Formula & Symmetry & System & Theory & Result & measured \\
\hline
SnCuO$_{2}$ & P4mm, tetragonal & - & PBE+D3(BJ) & cell parameter a 3.859 Å; c-axis length 4.059 Å; calculated density 5.886 g cm⁻³; mean nearest-neighbor separation 2.035 Å; average interlayer spacing 4.059 Å & - \\
SnCuLi$_{2}$ & F$\bar{4}$3m, cubic & - & r2SCAN meta-GGA & cell parameter a 6.251 Å & a = 6.279 Å (powder X-ray diffraction) \\
TiZr$_{3}$N$_{4}$ & P4/mmm, tetragonal & Pb atom occupying a Zr lattice site (PbZr) (site 1 of 2), biaxial ε$_{∥}$ = +0.75% on (001), doping level 1/12 & DFT (PBE) & cell parameter a 3.228 Å; c-axis length 9.128 Å; average distance from the impurity site to the 6 nearest atoms 2.446 Å; relative change in volume per atom 1.273 % & - \\
Ga$_{5}$InP$_{3}$As$_{3}$ & Pm, monoclinic & Sn atom occupying a P lattice site (SnP) (site 2 of 3), 1/6 substitution & DFT (PBEsol) & cell parameter a 5.642 Å; cell parameter along the b axis 4.015 Å; c-axis length 12.10 Å; average distance from the impurity site to the 4 nearest atoms 2.573 Å; relative change in volume per atom 3.072 % & - \\